Simulation summary

DFT-r2SCAN run on PdTe2 [P-3m1], at 1.5 GPa finished: volume per atom = 24.4 Å^3/atom; vs experimental value: PdTe2 (P-3m1) at ambient pressure: volume 23.90 Å³/atom (113 K, diffraction)
DFT-PBE run on ordered Hg0.5Mg0.5S [P3m1] finished: computed minimum direct band gap = 0.762 eV
AM05 run on PtZnSi [F-43m], on the lattice of PtCdSi finished: computed bandgap = 0.00 eV
MACE-MPA-0 (machine-learned potential) run on CuAl [Pm-3m], on the lattice of NiAl finished: compression modulus = 189 GPa
DFT-PBE run on KNaVF6 [F-43m], +2% biaxial strain in the (001) plane finished: total magnetic moment per atom = 0.11 μB per atom
RPBE run on Cd7Ge [P4/mmm] (remark: doubtful: it includes the strain energy of another functional's geometry) finished: E_form = 0.09 eV atom⁻¹
DFT-r2SCAN run on fcc iridium, at 15 GPa finished: electronic DOS in a window of about ±0.2 eV centered on the Fermi energy = 0.849 states/eV per atom, mean carrier speed at the Fermi energy = 8.392 10⁵ m/s, temperature of fusion (T_fus) = 3001 K; vs experimental value: Ir (fcc, Fm-3m) at ambient pressure: melting point 2454 °C
DFT-PBE run on MnGa2Se4 (manganese gallium selenide) [I-42m] (remark: not the ground state) finished: E_form = -0.55 eV atom⁻¹
DFT-PBEsol run on rutile tin dioxide, at 12 GPa finished: change in cell volume = -5.415 %
DFT-PBEsol run on In6P2AsSb3 [Pmm2] finished: Debye temperature ΘD from the average sound velocity = 222.7 K
DFT-PBEsol run on ordered Na0.5Li0.5WO2 [C2/m], +3% uniaxial strain along [010] finished: electronic DOS in a window of about ±0.2 eV centered on the Fermi energy = 0.149 states/eV per atom, applied uniaxial stress (σ > 0 for tension) = 10.07 GPa
DFT-PBE run on LaGaO3 (lanthanum gallate) [Imma] finished: volume per atom = 12.2 Å^3/atom; vs experimental value: LaGaO3 (Pnma): volume 11.78 Å³/atom (diffraction)
WC run on YReIr2Si2 [Cmmm] finished: computed bandgap = 0.00 eV
DFT-PBE run on ordered Hf0.5Zr0.5O2 [P-4m2], +2% biaxial strain in the (001) plane finished: strain energy = 14.56 meV atom⁻¹, average in-plane normal stress (+ tensile, − compressive) = 10.28 GPa
HSE06@PBE run on Ca2ZnN2 [I4/mmm], +2.4% biaxial strain in the (001) plane, other dimensions held finished: computed minimum direct band gap = 2.035 eV; vs experimental value: unstrained Ca2ZnN2 (crystalline Ca2ZnN2, I4/mmm): smallest direct gap 1.9 eV (powder)
DFT-r2SCAN run on HfCo5NiGe6 [Cmm2], at 5 GPa finished: volume per atom = 12.6 Å^3/atom
revTPSS run on Pb3CdSn2Te6 [Amm2] (remark: doubtful) finished: electronic DOS in a window of about ±0.4 eV centered on the Fermi energy = 0.085 states/eV per atom
rVV10 run on HfSn3Se8 [Cmmm], at 1 GPa finished: electronic DOS in a window of about ±0.4 eV centered on the Fermi energy = 0.355 states/eV per atom
DFT-PBEsol run on Si2GeO6 [C222], +1.5% biaxial strain in the (001) plane finished: computed minimum direct band gap = 4.644 eV
PET-MAD-S 1.6 (machine-learned potential) run on ordered GeS1.25Te0.25Se0.5 [Cm] finished: lowest optical phonon frequency at Γ (imaginary shown as negative) = 67.26 1/cm
DFT (LDA) run on ZrSi3C4 [R3m] finished: computed bandgap = 0.00 eV
HSEsol run on PbZrO3 (lead zirconate) [P4mm] finished: computed bandgap = 3.08 eV
GLLB-SC run on LiC [Immm], -2.25% biaxial strain in the (100) plane, other dimensions held finished: direction-averaged hole mass mh (harmonic mean) = 2.308 m_0
DFT-PBEsol run on ordered In0.5Ga0.5N [Cm], +3% uniaxial strain along [001] finished: maximum first-shell N–neighbour separation r_max = 2.191 Å, average lateral strain = -0.663 %